Calculated properties

HSE06 run on AlZn3Ca2 (P6_3/mmc, #194), Mg incorporated on the Zn sublattice (Mg_{Zn}), site fraction 1/18 finished: substitutional energy = 0.3 eV
PET-OMAD-S (machine-learned potential) run on AgPdPtB (R3m, #160) finished: softest optical mode frequency at q = 0 (negative if unstable) = 69.19 1/cm
r²SCAN run on Zr5Rh2Pt (Fmmm), neutral B interstitial, 32-atom cell finished: displacement d_max of the most displaced host atom = 0.250 angstrom
r²SCAN run on InRh4NbMg2 (P4/mmm, #123), neutral In on the Nb site (In_{Nb}), 32-site supercell finished: average DOS within approximately ±0.4 eV of the Fermi level = 0.252 states/eV per atom
HSE06 run on MnCs2Cl6 (Fm-3m, #225), (110) slab, 7.2 Å thin film finished: maximum local spin moment = 3.235 μ_B
PET-OMat-S (machine-learned potential) run on NiCa2 (Pnma, #62) finished: G_VRH = 14.32 GPa, VRH Young's modulus = 36.11 GPa, Poisson's ratio (Voigt–Reuss–Hill average) = 0.261, polycrystalline longitudinal sound velocity = 4.057 km s⁻¹, polycrystalline transverse sound velocity = 2.307 km s⁻¹, Debye temperature from elastic constants = 249.8 K
SevenNet-0 (machine-learned potential) run on trigonal rubidium hexafluorogermanate finished: cell volume per atom = 17 Å³/atom; vs experimental value: volume 15.61 Å³/atom (diffraction)
r²SCAN run on Mg4Pt5Al (P4/mmm) finished: average DOS within approximately ±0.4 eV of the Fermi level = 0.232 states/eV per atom
HSE06 run on Zn2Cu2Au2Pd (C2/m, #12) finished: average DOS within approximately ±0.2 eV of the Fermi level = 0.236 states/eV per atom
r2SCAN+D4+SOC run on CuAsTe3 (Cmc2_1, #36), (110) slab, 12.4 Å thin film finished: conduction band minimum below the vacuum level = 4.3 eV
LDA run on corundum-type dititanium trioxide, Al incorporated on the Ti sublattice (Al_{Ti}), site fraction 1/16 finished: average DOS within approximately ±0.4 eV of the Fermi level = 0.532 states/eV per atom
GGA-PBEsol run on In4ScY3 (P4/mmm, #123) finished: softest optical mode frequency at q = 0 (negative if unstable) = 60.07 1/cm
r²SCAN run on Ni2Pt4Co3 (C2/m, #12), (001) slab, 15.0 Å thin film finished: surface formation energy = 2.3 J/m²
r²SCAN run on Zr2Hf3CN4 (I4mm, #107) finished: enthalpy of formation = -1.8 eV/atom
LDA run on Ni4Pt5, slab cut parallel to the (001) plane, around 8 Å thick, {210} surface in the parent cubic setting finished: workfunction = 4.9 eV
HSE06 run on MnO2 (manganese(IV) oxide), slab cut parallel to the (001) plane, ca. 10 Å thick, outermost oxygen exchanged for sulfur (remark: doubtful) finished: calculated energy band gap = 0.9 eV
r²SCAN run on Ca4LaSe5 (I4/mmm) finished: lattice parameter a = 4.225 angstrom, c-axis length = 29.91 angstrom
PET-MAD-S 1.6 (machine-learned potential) run on CuAg6 (R-3m, #166) finished: elastic stiffness c44 = 28.69 GPa, Poisson's ratio (Voigt–Reuss–Hill average) = 0.339, polycrystalline longitudinal sound velocity = 3.683 km s⁻¹, polycrystalline transverse sound velocity = 1.817 km s⁻¹, Debye temperature from elastic constants = 238.0 K
r2SCAN+D3(BJ) run on HfTiS2Se2 (Pm), sheet, 2 layers finished: mean nearest-neighbour (NN) spacing = 2.496 angstrom, separation of the outermost nuclei along the surface normal = 9.153 angstrom, mean interlayer distance = 6.029 angstrom
HSE06 run on Pt2Te (P63/mmc), (0001) surface, 4.3 Å film finished: average DOS within approximately ±0.2 eV of the Fermi level = 0.611 states/eV per atom
r2SCAN+D3(BJ) run on Sb12Se2Te21 (P1, #1), closely spaced impurity pair (remark: doubtful: it includes the strain energy of another functional's geometry) finished: E_int of the pair (< 0 for attraction) = -0.491 eV
GGA-PBEsol run on Al5Ga3P5As3 (Cm, #8) finished: bulk modulus = 80 GPa
LDA run on stannite SnHgCu2Te4, Tl incorporated on the Hg sublattice (Tl_{Hg}), site fraction 1/5 finished: calculated HOMO-LUMO gap = 0.000 eV
HSE06 run on AgPd3Hf2 (P4mm, #99), (110) slab, 9.7 Å thin film finished: workfunction = 4.2 eV